{"formula": "rhombohedral Co3MoSi4", "sg": "R3, #146", "case": "biaxially strained by -3% in the (10-10) plane", "xc": "r2SCAN", "density of states within about 0.2 eV of the Fermi level [states/eV per atom]": 0.714, "mean in-plane stress, positive in tension [GPa]": -12.55}
{"formula": "rhombohedral SnSrF6", "sg": "R-3, #148", "xc": "GAM", "mean electron mass [m_e]": 0.72}
{"formula": "cubic ZnLa3O", "sg": "Pm-3m, #221", "xc": "MACE-MPA-0 (machine-learned potential)", "volume [Å³/atom]": 25.0}
{"formula": "MgPd5Cu2", "sg": "I4/mmm", "xc": "r2SCAN+rVV10", "energy of formation [eV/atom]": -0.28}
{"formula": "PrAg7O12", "sg": "Im-3", "xc": "SevenNet-l3i5 (machine-learned potential)", "volume [Å³/atom]": 12.8}
{"formula": "monoclinic BiAs3Se6", "sg": "P2_1/m, #11", "case": "biaxially strained by +1.5% in the (001) plane", "xc": "r2SCAN", "mean electron mass [m_e]": 0.23}
{"formula": "CdSnZn2Te4", "sg": "Ama2", "xc": "AM05", "mean electron mass [m_e]": 0.29}
{"formula": "orthorhombic Al8RhTa2Ti", "sg": "Pmm2, #25", "xc": "PET-OMat-S (machine-learned potential)", "bulk modulus [GPa]": 128}
{"formula": "monoclinic C32H22O2", "sg": "P2_1/c, #14", "case": "2 GPa", "xc": "HSE06+D3", "longest distance from O to its first shell of neighbours [Å]": 1.364, "change in volume [%]": -11.86}
{"formula": "orthorhombic Tl6Co5Mn", "sg": "Cmmm, #65", "xc": "PBEsol", "volume [Å³/atom]": 16.2}
{"formula": "orthorhombic SnCdPbS3", "sg": "Imm2, #44", "xc": "r2SCAN", "density [g/cm³]": 6.167, "mean distance to the nearest neighbour [Å]": 2.761, "lattice constant a [Å]": 4.029, "lattice constant b [Å]": 5.836, "lattice constant c [Å]": 12.24, "mean distance from the S site to its 6 nearest neighbours [Å]": 2.889}
{"formula": "defect chalcopyrite CdAl2Se4", "sg": "I-4", "case": "+1.6% biaxial strain in the (001) plane, other dimensions held", "xc": "HSE06@PBE", "calculated band gap [eV]": 2.83, "expt.": "unstrained CdAl2Se4 (I-4): band gap 3.08 eV (13 K, optical energy gap)"}